Calculated properties

- ZnO, +1.2% equibiaxial strain in (10-10): HSE volume 12.1 Å³ per atom; vs lab value: unstrained ZnO (P63mc): volume 11.80 Å³/atom (diffraction)
- Ga4Al2N4SbP (Cm), +3% equibiaxial strain in (100): GGA-PBEsol volume 15.1 Å³ per atom
- ScAsO3 (R3m): r²SCAN volume 14.5 Å³ per atom
- Na3Ag3Sb2 (R-3m), +1% uniaxial strain along [0001]: HSE volume 26.7 Å³ per atom